DFT results

## Ba2ZrTiO6 (space group Fm-3m), neutral O vacancy, 40-atom cell
PBEsol results
remark: doubtful: the moment doesn't fit the electron count, so bands are partly filled on this k-mesh
computed max. energy gap near EF: 1.802 eV
computed energy gap between occupied and unoccupied states: 0.000 eV
measured: undoped Ba2ZrTiO6 (alloy, Pm-3m): band gap 3.3 eV (diffuse reflectance)

## TiO₂-II
HSE03 results
computed max. energy gap near EF: 3.756 eV
computed energy gap between occupied and unoccupied states: 3.756 eV
measured: TiO2 (Pbcn): band gap 3.18 eV (powder, nanostructure, valence-loss EELS and UV-VIS diffuse reflectance)

## ordered W₀.₂₅Mo₀.₇₅Se₂ (space group #187), neutral selenium monovacancy (V_Se) (site 4 of 4), 48-atom cell
LDA results
computed max. energy gap near EF: 0.226 eV
computed energy gap between occupied and unoccupied states: 0.226 eV

## WS₂, neutral sulfur monovacancy (V_S) in a sheet, 36-atom cell
HSEsol results
computed max. energy gap near EF: 1.996 eV
computed energy gap between occupied and unoccupied states: 1.996 eV

## TiSnS₃Se (space group #156), neutral tin-on-titanium antisite (Sn_Ti), 24-atom cell
PBE0 results
computed max. energy gap near EF: 0.828 eV
computed energy gap between occupied and unoccupied states: 0.828 eV

## Al₄PAsSb₂ (space group #1), neutral antimony-on-phosphorus antisite (Sb_P), 32-atom cell
WC results
remark: doubtful
computed max. energy gap near EF: 0.559 eV

## ordered Ga₀.₂₅Al₀.₇₅N (space group #215)
HSE06@PBE results
computed max. energy gap near EF: 4.705 eV
computed energy gap between occupied and unoccupied states: 4.705 eV
measured: Ga0.25Al0.75N (alloy, wurtzite, P63mc): band gap 5.25 eV (film, 300 K, deep-UV photoluminescence)

## ScAl₃O₆ (space group #146)
r2SCAN results
computed max. energy gap near EF: 5.723 eV
computed energy gap between occupied and unoccupied states: 5.723 eV

## ordered WS₀.₅Se₁.₅ (space group #156), neutral tungsten-on-selenium antisite (W_Se) (site 1 of 3), 24-atom cell
PBE results
remark: doubtful: the moment doesn't fit the electron count, so bands are partly filled on this k-mesh
computed max. energy gap near EF: 0.225 eV
computed energy gap between occupied and unoccupied states: 0.000 eV

## 8H-ZnS (space group P63mc)
PBE results
computed max. energy gap near EF: 2.032 eV
computed energy gap between occupied and unoccupied states: 2.032 eV
measured: band gap 3.83 eV (8H)

## CuAu-ordered GaP₀.₅As₀.₅, nitrogen-for-phosphorus substitution (N_P), 12.5% N
PBE0@PBE results
computed max. energy gap near EF: 1.897 eV
computed energy gap between occupied and unoccupied states: 1.897 eV
measured: undoped GaP0.5As0.5 (alloy, F-43m): band gap 2.05 eV

## gamma-GaSe (space group R3m), Bi substituting for Se (site 1 of 2), under +2% of biaxial strain in the (0001) plane, 1 in 14
vdW-DF results
computed max. energy gap near EF: 0.292 eV
computed energy gap between occupied and unoccupied states: 0.000 eV
measured: undoped GaSe (R3m): band gap 2.0 eV